Simulation summary

* AlCoGe (space group P4/nmm): PET-OMat-S (machine-learned potential) softest optical mode frequency at q = 0 (negative if unstable) 134.5 1/cm
* MgAuZn2 (space group I-4m2): AM05 cell volume per atom 15.6 Å³/atom
* OSn₂Zr₆ (space group P4/mnc), neutral tin-on-zirconium antisite defect (SnZr) (14-fold site), 36-atom cell, from the pure elements: PET-OMAD-S (machine-learned potential) (remark: doubtful: it relaxed to a cell whose proportions differ from the given one's by over 8%) energy of formation 0.95 eV
* Fe₅Mn₂Ni₇ (space group P4/mmm), cobalt dopant on a nickel site (CoNi) (site 1 of 4), 14.3% Co: DFT (PBEsol) cell length a 2.450 Å, c-axis lattice parameter 24.74 Å, average bond length at the dopant site (12 nearest neighbors) 2.436 Å, relative change in volume per atom -0.693 %
* Al₃PdSi₂Y₃, (101̄0)-oriented slab, about 12 Å thick (on the ordered crystal's own axes), with La for the outermost Y: hybrid DFT (HSE06) theoretical band gap 0.00 eV
* YMn4Si2 (space group Cmmm): DFT (PBEsol) compression modulus 186 GPa
* GaMnRh₂ (space group Fm3̄m), cobalt dopant on a manganese site (CoMn), 1 in 8: optPBE-vdW (remark: doubtful: it includes the strain energy of another functional's geometry) energy of substitution 0.89 eV
* Co₂La₄Mg₃ (space group P2/m), neutral lanthanum vacancy (VLa) (15-fold site), 36-atom cell, from the pure elements: PET-MAD-S 1.6 (machine-learned potential) energy of formation 2.40 eV
* AlPb₂Zr₅ (space group I4/mcm), (101) surface plane, 12.3 Å film: hybrid DFT (HSE06) theoretical band gap 0.00 eV
* cubic O₃SrTi (space group Pm3̄m), iridium dopant on a strontium site (IrSr), 1 in 8: hybrid DFT (HSE06) (remark: doubtful: the cell's symmetry or starting geometry may have kept it from a lower structure) theoretical largest eigenvalue gap in the neighborhood of the Fermi level 2.405 eV, theoretical electronic gap between occupied and empty levels 2.405 eV, cell spin magnetic moment 3 Bohr magnetons, largest atomic spin magnetic moment 2.526 Bohr magnetons [expt.: undoped O3SrTi (perovskite, Pm-3m): band gap 3.3 eV]
* In4AlN5 (space group I-4m2), (100) surface, 3.4 Å film: HSE12 (remark: doubtful: it includes the strain energy of another functional's geometry) surface energy σ 0.95 J m⁻²
* Zn4Al3 (space group P63/m), neutral Al-on-Zn antisite (next to 3 Al and 9 Zn), 28-atom cell: MS-PBEl N(E) within ~0.4 eV of E_F 0.353 states/eV per atom
* Be₂CaP₂ (space group P3̄m1): hybrid DFT (HSE06) cell volume per atom 15.9 Å³/atom
* Ge₂Ir₇NiSn₂ (space group Cm): hybrid DFT (HSE06) theoretical band gap 0.00 eV
* C₂FeSc (space group P4/nmm), (100) surface plane, 9.9 Å film: hybrid DFT (HSE06) N(E) within ~0.2 eV of E_F 0.230 states/eV per atom, spin polarisation near the Fermi level -24.58 %, largest atomic spin magnetic moment 3.034 Bohr magnetons
* In₄PtSc₅ (space group P4/mmm): PET-OMat-S (machine-learned potential) E_form -0.61 eV per atom
* Ga₃InPdSr (space group Cmcm): DFT (r2SCAN) theoretical band gap 0.00 eV
* GeHfMo (space group Pnma), (100) surface plane, 10.4 Å film: DFT (r2SCAN) ⟨d_NN⟩ 2.601 Å, height difference between the highest and lowest nuclei in the film 9.253 Å, minimum distance between any two atoms 2.458 Å
* Ba₃O₉Sc₂Zr (space group P3̄m1), neutral native oxygen interstitial (Oᵢ), 30-atom cell, from the pure elements: DFT-LDA (remark: doubtful: it includes the strain energy of another functional's geometry) energy of formation -0.05 eV
* Ge₂W (space group I4/mmm), nickel dopant on a germanium site (NiGe), 5.56% Ni: DFT (r2SCAN) N(E) within ~0.4 eV of E_F 0.345 states/eV per atom
* Au₄Ti (space group I4/m), (101) surface plane, 13.5 Å film: DFT (PBEsol) vacuum work function 5.15 eV
* In₃Rh₂Sc₃ (space group P6̄2m), tin dopant on an indium site (SnIn), 1 in 9: hybrid DFT (HSE06) N(E) within ~0.4 eV of E_F 0.483 states/eV per atom
* SrCaZn2O4 (space group Pmn21): DFT (r2SCAN) cell volume per atom 12.9 Å³/atom
* AlV₇ (space group R3̄m), silicon dopant on an aluminum site (Si_Al), 1 in 4: DFT (r2SCAN) N(E) within ~0.4 eV of E_F 1.241 states/eV per atom